Compound; Symmetry; Case; Functional; Remark; Result; experimental value
Li2SrSnSe4; I-42m; -; DFT (PBEsol); -; "mean clamped-ion dielectric constant 6.424; directionally averaged long-wavelength refractive index 2.534; Δn (n_e − n_o) -0.079"; -
Cs2Mg2AsSb; P4mm; -; N12; doubtful; "mean clamped-ion dielectric constant 8.309; directionally averaged long-wavelength refractive index 2.882"; -
Sr2HfS4; I4/mmm, tetragonal; in the Ba2HfS4 lattice; DFT (PBEsol); doubtful; "mean clamped-ion dielectric constant 7.114; directionally averaged long-wavelength refractive index 2.667"; -
Sc2GeS4; C2/m, monoclinic; -; DFT (PBEsol); doubtful; "mean clamped-ion dielectric constant 11.17; directionally averaged long-wavelength refractive index 3.343"; -
ZrTiPt2Si2; P-4m2, tetragonal; -; DFT (PBEsol); doubtful; "mean clamped-ion dielectric constant 17.28; directionally averaged long-wavelength refractive index 4.157"; -
MgCu2SiS2TeSe; P1, triclinic; -; r2SCAN+D3(BJ); -; "mean clamped-ion dielectric constant 7.137; directionally averaged long-wavelength refractive index 2.671"; -
chalcopyrite ZnSiAs2; I-42d, tetragonal; at 1.5 gigapascals; DFT (PBEsol); doubtful; "mean clamped-ion dielectric constant 12.78; directionally averaged long-wavelength refractive index 3.575"; ZnSiAs2 (I-42d) at ambient pressure: electronic permittivity 10.475 (along c), refractive index 3.1 (experimental value quoted from a compilation)
CdZnSSe; P-4m2, tetragonal; -; DFT (PBEsol); doubtful; "mean clamped-ion dielectric constant 7.034; directionally averaged long-wavelength refractive index 2.652"; -